Calculated properties

Co3RuSi8 (Cmmm) by PBEsol => heat of formation -0.5 eV per atom
intermetallic TmNiSn (No. 62) by PBE => heat of formation -0.7 eV per atom
Pb2GeSi (No. 12) by PBE => heat of formation 0.3 eV per atom
tantalum vanadium nitride Ta5VN3 (No. 8) by RPBE (remark: doubtful: it includes the strain energy of another functional's geometry) => heat of formation -0.8 eV per atom
zirconium niobium carbide ZrNbC2 (No. 123) by vdW-DF => heat of formation -0.9 eV per atom
HgZnSeTe (R3m) by AM05 => heat of formation -0.3 eV per atom
HfTiO4 (Pc) by PBE (remark: doubtful: it includes the strain energy of another functional's geometry) => heat of formation -3.4 eV per atom [observed: HfTiO4 (orthorhombic alpha-PbO2 type, disordered, Pbcn): formation enthalpy -2034 kJ/mol, or -3.513 eV/atom (powder, 298 K, oxide-melt solution calorimetry with tabulated oxide enthalpies)]
o-hafnium(IV) oxide (No. 29) by PBEsol => heat of formation -3.6 eV per atom [observed: HfO2 (phase not stated): formation enthalpy -273.6 kcal/mol (298.15 K, combustion calorimetry)]
tetragonal SrHfO3 (I4/mcm) by PBE => heat of formation -3.4 eV per atom [observed: SrHfO3 (Pnma): formation enthalpy -1784 kJ/mol, or -3.697 eV/atom (298 K, Kubaschewski's thermochemical tables)]
intermetallic Nb3Co2Ga (No. 227) by PBE => heat of formation -0.2 eV per atom
Ti2HgN2 (P4mm) by LDA => heat of formation -1.1 eV per atom
platinum cobalt nickel silicide Pt2CoNiSi4 (No. 6) by MACE-MPA-0 (machine-learned potential) => heat of formation -0.6 eV per atom
hafnium ruthenium vanadium nitride Hf2Ru2VN5 (No. 139) by PW91 (remark: doubtful: it includes the strain energy of another functional's geometry) => heat of formation -0.9 eV per atom
Ca2Ni2Ge (Fdd2) by PBE => heat of formation -0.4 eV per atom
ZnTiWO6 (Cm) by PBEsol (remark: doubtful: it includes the strain energy of another functional's geometry) => heat of formation -2.3 eV per atom
B5AsSb4 (R3m) by PBEsol => heat of formation 0.3 eV per atom
NbScGe2F6 (No. 38) by rVV10 => heat of formation -2.3 eV per atom
lead mercury sulfide PbHgS2 (No. 156) by LDA => heat of formation -0.3 eV per atom
intermetallic Gd12Co6Sn (No. 204) by PBE+U => heat of formation -0.2 eV per atom
strontium silver calcium oxide SrAg4CaO4 (No. 5) by PBE => heat of formation -1.2 eV per atom
η-Zn2Mg (No. 194) by PBE => heat of formation -0.1 eV per atom [observed: formation enthalpy -32.7 kJ/mol (Zn2Mg type (C14), 298 K)]
aluminum bismuth selenide Al2BiSe4 (No. 126) by MS2 (remark: doubtful: it includes the strain energy of another functional's geometry) => heat of formation -0.8 eV per atom
YScInN3 (P3m1) by SevenNet-0+D3(BJ) (machine-learned potential) => heat of formation -1.3 eV per atom
strontium calcium ruthenium oxide SrCaRuO4 (No. 107) by PBE => heat of formation -2.1 eV per atom
hafnium tantalum titanium silicide HfTaTi2Si4 (No. 47) by rev-vdW-DF2 => heat of formation -0.4 eV per atom
HfSnS2Se2 (P3m1) by optB88-vdW => heat of formation -1.0 eV per atom
delta-tungsten mononitride by PW91 => heat of formation -0.1 eV per atom [observed: formation enthalpy -0.127 eV/atom (δ, WC-type, 298 K)]
InGa2As3 (Cmc21) by PBEsol => heat of formation -0.3 eV per atom
intermetallic MoFe2Al (No. 225) by PBE (remark: doubtful: it includes the strain energy of another functional's geometry) => heat of formation -0.1 eV per atom
Ga3Al2As4Sb (R3m) by PET-MAD-S 1.6 (machine-learned potential) => heat of formation -0.4 eV per atom
Hf4Se3S5 (No. 8) by PET-OMAD-S+D3(BJ) (machine-learned potential) => heat of formation -1.6 eV per atom
InGa2AlSe6 (R3) by PBE (remark: doubtful: it includes the strain energy of another functional's geometry) => heat of formation -0.5 eV per atom